Calculations on La3Si2 (lanthanum silicide) in P4/mbm with optB86b-vdW yield a theoretical band gap of 0.00 eV. Calculations on TiSnS4 (titanium tin sulfide) in P-3m1 (biaxially strained by +1.6% in the (0001) plane) with GW (G₀W₀@PBE) yield a theoretical band gap of 1.11 eV. With HSE06, we obtain for PbBr2 (lead bromide) in Cmce (biaxially strained by +0.5% in the (001) plane) a theoretical band gap of 3.39 eV. Experimentally, unstrained PbBr2 (Pnma) has an optical gap of 3.97 eV (8 K, polarized reflectance). With HSE06, we obtain for a sheet of MoPtSe2Te2 a theoretical band gap of 0.00 eV. With B3LYP, we obtain for Al2NP in P3m1 (biaxially strained by +2% in the (0001) plane) a theoretical band gap of 1.09 eV. With PBEsol, we obtain for BiScH6 (bismuth scandium hydride) in Fm-3m a theoretical band gap of 1.59 eV. Calculations on LaLuO3 (lanthanum lutetium oxide) in P3m1 with GW (G₀W₀@PBE) (remark: doubtful: the result may have an error that comes from the set-up or the analysis) yield a theoretical band gap of 5.34 eV. Experimentally, LaLuO3 (Pnma) has an optical gap of 5.6 eV (at an unstated temperature, on a single crystal). With HSE06@PBE, we obtain for orthorhombic Ta3N5 (-3% (001) biaxial strain, out-of-plane dimension fixed) a theoretical band gap of 2.27 eV. Calculations on LaScO3 in P3m1 with HSE03 yield a theoretical band gap of 4.91 eV. Measurements on LaScO3 (Pnma) find a band gap of 6.0 eV (onset of optical conductivity). Calculations on a free-standing 2D crystal of ReSSe with HSE03 yield a theoretical band gap of 0.00 eV. Calculations on Si3CO8 in Cmmm with PBEsol yield a theoretical band gap of 2.09 eV. With HSEsol, we obtain for ordered CdS0.5Te0.5 in P3m1 a theoretical band gap of 0.84 eV. Calculations on Mg4As2O9 in P-3 (at 4 GPa) with PBEsol yield a theoretical band gap of 1.60 eV. Calculations on L21 SnCuRh2 (biaxially strained by +3.6% in the (001) plane) with PBEsol yield a theoretical band gap of 0.00 eV. Calculations on beta-GaSe in P63/mmc (P = 0.5 GPa) with r2SCAN+D3(BJ) yield a theoretical band gap of 1.28 eV. When GaSe (P63/mmc) at ambient pressure is measured, the band gap is 2.0 eV. With r²SCAN, we obtain for the Co-Au-Cu-Sn compound CoAu2CuSn4 in P2/m (+0.75% [001] uniaxial strain) a theoretical band gap of 0.00 eV. Calculations on Li2BiSbS4 in Pmma (at 1.5 GPa) with PBE+rVV10L yield a theoretical band gap of 0.00 eV. Calculations on Hg3Te2S in P-3m1 (keeping the In3Te2S lattice) with r²SCAN yield a theoretical band gap of 0.00 eV. With PBE, we obtain for HfZr2NbO8 in I-4 (-3% uniaxial strain along [001]) a theoretical band gap of 0.00 eV. With r²SCAN, we obtain for Ga3AlN4 in P3m1 a theoretical band gap of 2.79 eV. As measured, Al0.25Ga0.75N (alloy, amorphous) has an optical gap of 4.1 eV (film, from transmission cutoff near 300 nm, UV-visible transmission). With HSE06@PBE, we obtain for Mg2ZnO3 (magnesium zinc oxide) in Immm a theoretical band gap of 4.50 eV. Calculations on GeSe in Ibam with HSEsol yield a theoretical band gap of 0.00 eV. Measurements on GeSe (Pnma) find a band gap of 1.08 eV (powder, optical reflectance). Calculations on Pb2HfTaO6 (lead hafnium tantalum oxide) in P4/mmm with revPBE yield a theoretical band gap of 0.00 eV. Calculations on rutile MgF2 in P42/mnm (+0.5% biaxial strain in the (001) plane) with GW (G₀W₀@PBE) yield a theoretical band gap of 11.34 eV. Measurements on unstrained MgF2 (P42/mnm) find a band gap of 12.0 eV.